First-principles data

The (111) surface of cubic Co (cobalt) (space group Fm-3m, cubic) (12.0 Å film) was studied in PBEsol, where its E_surf equals 2.45 J m⁻². When Co (Fm-3m) is measured, the mean surface energy is 1.95 J/m² (solid-vapour, near melting point).
the (010) B27 titanium monosilicide surface (5.4 Å film) was studied in PBE (remark: doubtful: it includes the strain energy of another functional's geometry), where its E_surf equals 1.90 J m⁻².
rhombohedral Sn2CoMnO6 (space group R3, rhombohedral) was studied in PBE (remark: not the ground state), where its mass density equals 6.222 g cm⁻³, its mean nearest-neighbour distance equals 2.068 angstrom, its lattice constant a equals 5.389 angstrom, its lattice parameter c equals 14.24 angstrom, its average distance from Mn to its 6 nearest neighbors equals 2.225 angstrom and its average distance from Co to its 6 nearest neighbors equals 2.152 angstrom.
Within rVV10, a neutral Mo vacancy defect (site 2 of 2) in monoclinic MoWS2Se2 (space group Pm, monoclinic) (24-atom cell, from the pure elements) is found to have an E_f of 4.89 eV.
Within PBE, ScInGe2O7 (space group C2) is found to have an electron band mass of 0.37 m_0.
A neutral Si vacancy in ZnSiO3 (space group C2/m) (30-atom cell) was studied in PBE, where its highest spin moment of any atom equals 0.496 Bohr magnetons.
tetragonal CuSr2O2Br2 (space group I4/mmm, tetragonal) was studied in LDA (remark: doubtful: it relaxed to a cell whose proportions differ from the given one's by over 8%), where its average volume per atom equals 18.2 Å3/atom. Experimentally, CuSr2O2Br2 (I4/mmm) has a volume of 19.50 Å³/atom (diffraction).
A (100) film of Ga2Ta3 (about 10 Å thick) was studied in PBE, where its N(E) within ~0.2 eV of EF equals 0.656 states/eV per atom.